formula  symmetry  method  average volume per atom [Å3/atom]  measured
AgB2CuSe4  No. 17  r2SCAN  18.1  -
Hf8Li16Mo7O48W  No. 1  r²SCAN+U  10.6  -
CaF2S4Sb2Sr  No. 4  r²SCAN+rVV10  22.0  -
ordered Hg0.5Cd0.5As2  No. 7  r²SCAN+rVV10  27.0  -
KLuW2O8  C2/c  r2SCAN  12.8  volume = 12.85 Å³/atom (293 K, diffraction)
AlGe2 (aluminum germanide)  No. 51  r2SCAN  20.9  -
cotunnite HfO2  No. 62  r2SCAN  9.9  HfO2 (P21/c): volume = 11.53 Å³/atom (diffraction)
MgBe2S3 (magnesium beryllium sulfide)  No. 9  r²SCAN+rVV10  16.7  -